Calculated properties

MoSeTe (space group P63mc)
functional: DFT-LDA
average volume per atom: 22.0 Å³/atom

TiGePTe2 (space group R3m)
functional: PBE+D3(BJ)
average volume per atom: 22.2 Å³/atom

Hf4ZrSc3Si4Ge4 (space group Cm)
functional: GGA-PBEsol
average volume per atom: 17.6 Å³/atom

zinc silicon nitride (ZnSiN2) (space group P3m1)
functional: GGA-PBE
average volume per atom: 10.8 Å³/atom

TaVTe5Se3 (space group P1)
functional: GGA-PBE
average volume per atom: 26.9 Å³/atom

zinc-blende AlAs (space group F-43m)
functional: GGA-PBE
average volume per atom: 23.5 Å³/atom
experimental value: volume = 22.67 Å³/atom (diffraction)

KZnSb (potassium zinc antimonide) (space group P-6m2)
functional: PET-OMat-S (machine-learned potential)
average volume per atom: 32.6 Å³/atom
experimental value: KZnSb (P63/mmc): volume = 31.24 Å³/atom (diffraction)

copper (Cu) (space group Fm-3m)
functional: EAM (force field)
average volume per atom: 11.8 Å³/atom
experimental value: volume = 11.81 Å³/atom (diffraction)

Si3C (space group R3m)
functional: r²SCAN
average volume per atom: 14.7 Å³/atom

TeSe (space group P4/mmm)
functional: GGA-PBEsol
average volume per atom: 26.4 Å³/atom

PaPt3 (space group P63/mmc)
functional: MACE-MPA-0 (machine-learned potential)
average volume per atom: 18.2 Å³/atom

Li7Mg intermetallic (space group Im-3m)
functional: GGA-PBE
average volume per atom: 20.2 Å³/atom

A15 Nb3Au
functional: rev-vdW-DF2
average volume per atom: 17.8 Å³/atom
experimental value: volume = 17.73 Å³/atom (diffraction)

ordered CoGe0.5Si0.5 (space group P21)
functional: PET-MAD-S 1.6 (machine-learned potential)
average volume per atom: 11.2 Å³/atom

PdAu3 intermetallic (space group C2/m)
functional: GGA-PBE
average volume per atom: 17.2 Å³/atom

RuIrCo intermetallic (space group Imm2)
functional: GGA-PBE
average volume per atom: 13.0 Å³/atom

GaAlNAs (space group R3m)
functional: GGA-PBE
average volume per atom: 17.1 Å³/atom

ordered ZnS0.75Se0.25 (space group Amm2)
functional: PET-OMAD-S (machine-learned potential)
average volume per atom: 20.0 Å³/atom

Mg4Ni3 (space group C2/m)
functional: r²SCAN
average volume per atom: 15.9 Å³/atom

stishovite (silica) (space group P42/mnm)
functional: BKS (force field)
average volume per atom: 7.6 Å³/atom
experimental value: volume = 7.75 Å³/atom (diffraction)

akimotoite (magnesium metasilicate) (space group R-3)
functional: GGA-PBE
average volume per atom: 9.1 Å³/atom
experimental value: volume = 8.75 Å³/atom (diffraction)

GaInO3 (gallium indium oxide) (space group R-3)
functional: r²SCAN
average volume per atom: 11.1 Å³/atom
experimental value: GaInO3 (P63/mmc): volume = 11.42 Å³/atom (diffraction)

scandium chloride (ScCl3) (space group R-3)
functional: PBE+D3(BJ)
average volume per atom: 25.6 Å³/atom
experimental value: volume = 26.11 Å³/atom (293 K, diffraction)

CuInGe2O6 (space group R3)
functional: r²SCAN
average volume per atom: 10.8 Å³/atom